Simulation summary

According to PET-MAD-S 1.6 (machine-learned potential), perovskite MgGeO3 has an average volume per atom of 9.2 A^3/atom. In the lab, MgGeO3 (C2/c) shows a volume of 10.88 Å³/atom (293 K, diffraction). According to PET-MAD-S 1.6 (machine-learned potential), hexagonal Zr4C2AsSe (space group P-6m2) has an average volume per atom of 16.4 A^3/atom. At the PET-MAD-S 1.6 (machine-learned potential) level, MgAl2SnAs4 (space group I-42m) shows an average volume per atom of 25.2 A^3/atom. At the DFT (PBEsol) level, zinc blende CdSe (space group F-43m) shows an average volume per atom of 28.1 A^3/atom. In the lab, CdSe (P63mc) shows a volume of 28.05 Å³/atom (diffraction).